Computed values

We ran r2SCAN on NiCl2 in Fm-3m, No. 225 and found that its average Fermi velocity is 1.576 10⁵ m/s and its maximum local spin moment is 1.464 μB. In experiments on NiCl2 (R-3m), the ordered moment is 2.11 μB (for Ni).

When AsI3 in R-3, No. 148 is calculated with PET-MAD-S 1.6+D3(BJ) (machine-learned potential), the average volume per atom is 37.9 Å³/atom. In the lab, it shows a volume of 40.19 Å³/atom (diffraction).